First-principles data

compound	symmetry	case	theory	remark	result	observed
GaKS₄Sn	I4̄	-	SevenNet-l3i5 (machine-learned potential)	-	elastic tensor component C44 8.42 GPa; polycrystalline Poisson's ratio ν (Hill average) 0.301; polycrystalline longitudinal sound velocity 3.214 km/s; polycrystalline shear wave velocity 1.715 km/s; Debye temperature ΘD from the average sound velocity 183.7 K	-
C₃Ti₂V₂	R3m	-	GFN1-xTB (tight binding)	-	cell volume per atom 10 A^3/atom	-
O₃PbZr	Amm2	+1.5% shear strain between [100] and [010]	GW (G0W0@HSE06)	-	calculated bandgap energy 4.0 eV	-
Bi₂FeO₆Sc	P4/mmm	-	OFR2	-	total magnetic moment per atom 0.2 μ_B/atom	-
L10 MnPt	-	+0.75% uniaxial strain along [100]	DFT (PBEsol)	-	ρ_calc 14.88 g/cm³; mean nearest-neighbour distance 2.679 Å; smallest first-neighbour distance of platinum 2.679 Å; longest Pt bond length in the first coordination shell 2.762 Å; mean ε_trans -0.176 %	-
GaN₄ScY₂	Pmmm	-	EV93	-	hole effective mass (harmonic mean over directions) 0.355 m_e	-
Co₃GeO₄	I4̄2m	-	r2SCAN+rVV10	-	ΔHf -1.0 eV atom⁻¹	-
Al₃Mo₂	I4/mmm	at 4.5 GPa	hybrid DFT (HSE06)	-	electronic density of states near the Fermi level (within about 0.2 eV) 0.310 states/eV per atom	-
Se₄Sn₃	C2/m	-1% biaxial strain in the (001) plane	DFT (PBEsol)	-	electronic density of states near the Fermi level (within about 0.2 eV) 0.377 states/eV per atom; strain energy Es 1.107 meV per atom; mean biaxial stress (tension positive) -0.645 GPa	-
Ag₂CuPS₄	Aem2	-	hybrid DFT (HSE06)	-	ΔHf -0.3 eV atom⁻¹	-
SrCoSb	P63/mmc	on the lattice of SrPdSb	PBEsol+SOC	-	total magnetic moment per atom 0.5 μ_B/atom	-
AlFeRh₂	P4/mmm	-	r2SCAN+rVV10	-	total magnetic moment per atom 1.1 μ_B/atom	-
CoCu₂Pt₂	P3̄m1	+2.4% uniaxial strain along [0001]	DFT (LDA)	-	total magnetic moment per atom 0.4 μ_B/atom	-
As₇Ga₂In₅	R3m	-	HSE12	-	calculated direct gap Eg,dir 0.614 eV	-
GaMn₄N₂Zn	P6̄m2	-	DFT (PBEsol)	-	ΔHf -0.4 eV atom⁻¹	-
Cd2Hg2STe3	P3m1	+0.5% biaxial strain in the (0001) plane	r2SCAN+D4+SOC	-	cell volume per atom 33 A^3/atom	-
Ba₂MnNbO₆	Fm3̄m	spins alternating (001) planes	AM05+SOC	doubtful: it includes the strain energy of another functional's geometry	ΔE vs. FM start -6.36 meV per Mn atom	-
C3H7NO2	P-1	at 1 GPa	HSE06+D3	-	lattice parameter a 4.795 Å; b-axis lattice constant 7.056 Å; ρ_calc 1.377 g/cm³; mean nearest-neighbour distance 1.113 Å; smallest first-neighbour distance of hydrogen 1.013 Å; longest H bond length in the first coordination shell 1.091 Å	-
AgAsSr	P6₃/mmc	-	DFT (PBEsol)	-	cell volume per atom 24 A^3/atom	volume 24.55 Å³/atom (diffraction)
Co₄Ti₅W	P4/mmm	at 4 GPa	DFT (r2SCAN)	-	calculated bandgap energy 0.0 eV	-
At₆K₂Te	I4/m	-	DFT (PBEsol)	-	electron effective mass m* 0.49 m_e	-
Ga₂Ni₃Se₂	R3̄m	-	PBEsol+DMFT	-	max. long-lived d moment (PM state) 0.082 μB; largest equal-time local magnetic moment of any d shell 1.000 μB; ratio of the quasiparticle effective mass to the band mass 1.301	-
IrRh5Al8	P2/m	+0.75% biaxial strain in the (001) plane	DFT (r2SCAN)	-	electronic density of states near the Fermi level (within about 0.4 eV) 0.409 states/eV per atom; strain energy Es 1.519 meV per atom; mean biaxial stress (tension positive) 2.237 GPa	-
calcite-type GaBO3	R-3c	on the lattice of IrBO3	RS-DDH	-	lowest photon energy hν with α ≥ 10 μm⁻¹ 8.012 eV; power reflection coefficient at 589 nm 7.461 %; n(589 nm) 1.752; imaginary part of the refractive index at 589 nm 0.000; n(193 nm) 1.992; imaginary part of the refractive index at 193 nm 0.054	-
GaIn₃O₁₆P₄	C2	-	PET-OMat-S (machine-learned potential)	-	lowest zone-centre optic mode frequency (negative when imaginary) 98.77 1/cm	-
Cu₃NiTi₄	Pmm2	-	DFT (r2SCAN)	-	electronic density of states near the Fermi level (within about 0.2 eV) 0.602 states/eV per atom	-
AlMnPt₂	Cmmm	-	PBEsol+SOC	not the ground state	total magnetic moment per atom 1.0 μ_B/atom	-
Bi₂O₆Sr	P3̄1m	+2% uniaxial strain along [11-20]	DD-r2SCANH	-	calculated bandgap energy 3.4 eV	unstrained Bi2O6Sr (P-31m): optical gap 2.0 eV (diffuse reflectance)
TaWV2S8	Pmm2	spins ferromagnetic	HSE06+D3(BJ)	-	calculated bandgap energy 0.0 eV	-
As₂W	Cmc2₁	-	WC	doubtful: it includes the strain energy of another functional's geometry	ΔHf 0.0 eV atom⁻¹	-
Cl₆NiSn	R3̄	-	TPSS	doubtful: it includes the strain energy of another functional's geometry	ΔHf -0.8 eV atom⁻¹	-
Hg₃Mg₂S₆Zn	P3m1	-	PET-OMat-S (machine-learned potential)	-	ΔHf -0.6 eV atom⁻¹	-